Calculated properties

Task: estimate the WC result for LaZn3C2 (space group P6/mmm).
Answer: atomic volume 13.4 Å³ per atom

As measured, Ge (Fd-3m) has a volume of 22.63 Å³/atom (298 K, diffraction).
Task: estimate the PBE result for beta-tin germanium (space group No. 141).
Answer: atomic volume 19.3 Å³ per atom

Task: estimate the MACE-MPA-0 (machine-learned potential) result for MgPb2S2Se (space group No. 44) (+0.5% biaxial strain in the (100) plane).
Answer: atomic volume 25.4 Å³ per atom

In the lab, ScP (Fm-3m) shows a volume of 18.74 Å³/atom (diffraction).
Task: estimate the PBE result for rock-salt scandium phosphide.
Answer: atomic volume 18.8 Å³ per atom

Experimentally, NiAl (Pm-3m) has a volume of 11.96 Å³/atom (diffraction).
Task: estimate the PBE result for B2 nickel monoaluminide (space group No. 221).
Answer: atomic volume 12.1 Å³ per atom

Task: estimate the LDA result for RuCo2Si6 (space group P-3m1) (+1% biaxial strain in the (11-20) plane).
Answer: atomic volume 13.1 Å³ per atom

Measurements on Ag3SI (R3) find a volume of 23.06 Å³/atom (diffraction).
Task: estimate the PET-MAD-S 1.6 (machine-learned potential) result for silver sulfide iodide (Ag3SI) (space group No. 146).
Answer: atomic volume 24.0 Å³ per atom

Q: What does PET-OMat-S (machine-learned potential) give for Rb2CdHfS4 (space group No. 187)?
A: The atomic volume is 32.3 Å³ per atom.

Q: What does PET-MAD-S 1.6 (machine-learned potential) give for Al2ScN3 (space group No. 156) (+4.5% uniaxial strain along [1-100])?
A: The atomic volume is 11.9 Å³ per atom.

In experiments on KBiO2 (C2/c), the volume is 18.92 Å³/atom (diffraction).
Task: estimate the PBE result for KBiO2 (space group No. 194).
Answer: atomic volume 21.5 Å³ per atom

Q: What does PBEsol give for CdZn3O4 (space group No. 1)?
A: The atomic volume is 12.9 Å³ per atom.

Task: estimate the AM05 result for HfVSi2 (space group No. 31).
Answer: atomic volume 14.7 Å³ per atom